Simulation summary

Formula & Symmetry & Case & Theory & Remark & Cell volume per atom [Å³ per atom] & experiment \\
\hline
Sc2RuCu & Fm-3m & - & DFT-r2SCAN & - & 16.5 & - \\
NbRu4Al & #216 & - & PET-OMat-S (machine-learned potential) & - & 15.4 & - \\
C18H10Cl2O2S2 & #2 & - & r2SCAN+D4 & - & 11.1 & volume = 11.20 Å³/atom (130 K, diffraction) \\
MnIr7 & #139 & - & SevenNet-l3i5 (machine-learned potential) & - & 14.2 & - \\
CuSnSb2 & #122 & - & DFT-PBEsol & - & 29.0 & - \\
Fe7TlN2 & #123 & - & SOGGA & - & 10.7 & - \\
Ir3CuAl6 & #156 & +2% (0001) biaxial strain & DFT-r2SCAN & - & 15.8 & - \\
Sn2InN & #160 & - & PET-OMAD-S (machine-learned potential) & - & 20.4 & - \\
MgCd2Zn2O5 & #119 & +0.8% (001) biaxial strain & SCAN+rVV10 & - & 13.4 & - \\
BeSe & #164 & - & SevenNet-0+D3(BJ) (machine-learned potential) & doubtful: it relaxed to a cell whose proportions differ from the given one's by over 8% & 17.9 & - \\
MgPd2Ga & #225 & - & LAK & - & 15.7 & - \\
CsKCu2C4 & #123 & +1% (001) biaxial strain & DFT-PBEsol & - & 25.8 & - \\